Compound  Symmetry  Case  measured  Theory  Remark  Volume [Å³/atom]
La4NiGa3  Pmm2  -  -  hybrid DFT (HSE06)  -  27
CaCu3  R-3m  -  -  DFT (LDA)  -  17
wurtzite BAs  P63mc  +0.5% biaxial strain in the (10-10) plane  unstrained BAs (F-43m): volume = 13.63 Å³/atom (diffraction)  DFT (r2SCAN)  -  14
Ag2HgSiTe4  I-42m  -  -  PET-OMat-S (machine-learned potential)  -  33
ZrTi2Ni3Si3  P3m1  -1.5% biaxial strain in the (0001) plane  -  DFT (PBEsol)  -  14
CsInW2O8  P-3m1  -  -  WC  -  20
RbCrF6  R-3  -  -  DFT (PBEsol)  -  15
Sr2CaPd3Si6  C2/m  -  -  hybrid DFT (HSE06)  -  20
NbSiAs  P4/nmm  -  volume = 16.04 Å³/atom (diffraction)  r²SCAN+rVV10  -  16
CuAu-ordered Ga0.5Al0.5N  -  -  -  r²SCAN+D3(BJ)  -  11
InGaBP3  Cm  -  -  DFT (PBEsol)  -  18
D019 Mn3Ge  -  -  -  HISS  doubtful  17
KLiMgTe2  I-4m2  -  -  DFT (PBEsol)  -  30
RbScZnBr3Cl3  P1  -  -  DFT (PBEsol)  -  31
Sc2InN3  Immm  at 15 GPa  -  DFT (r2SCAN)  -  11
HfZrCO  P4/mmm  -  -  OFR2  -  12